Crystal, Space group, System, Method, Theoretical band-gap energy [eV], measured
V12P7, "P-6, hexagonal", -, r2SCAN, 0.00, -
HgCdI4, C2/m, -, HSE06+D3, 1.91, -
Ca2Ti3O8, "C2/m, monoclinic", start: r²SCAN, GW (G₀W₀@r²SCAN), 4.84, -
Rb3Au3As2, "R-3m, rhombohedral", -, an optimally tuned hybrid with spin-orbit coupling, 1.83, -
stannite Cu2HgGeS4, "I-42m, tetragonal", -, HSE06, 1.09, "Cu2HgGeS4 (high-temperature orthorhombic, Pmn21): band gap = 1.6 eV"
Rb2Te5, "Cmcm, orthorhombic", -, r²SCAN+rVV10, 0.32, -
α-SnTe, -, -, HSE06, 0.34, "SnTe (NaCl type, Fm-3m): band gap = 0.18 eV (at L)"
MgGa2As2Se2S2, "P-3m1, trigonal", -, HSE06, 0.99, -
LiCu2Si, Fm-3m, -, PBE, 0.00, -
K2GeF6, "P-3m1, trigonal", -, HSE06, 8.74, -
Pb2HfO4, "P2_1/c, monoclinic", -, HSE06, 3.78, -
K2NiF4-type Ba2PbO4, -, -, G0W0 with spin-orbit coupling, 2.70, "band gap = 1.45 eV (powder, diffuse reflectance)"